Formula & Space group & System & Theory & Result & observed \\
\hline
Ga4PN3 & P-43m & in the unit cell of Ga4AsN3 & GFN1-xTB (tight binding) & K0 85 GPa & - \\
ZB gallium arsenide & - & uniaxially strained by +4.5% along [110] & GFN1-xTB (tight binding) & atomic volume 24.5 A^3/atom & unstrained GaAs (F-43m): volume 22.59 Å³/atom (diffraction) \\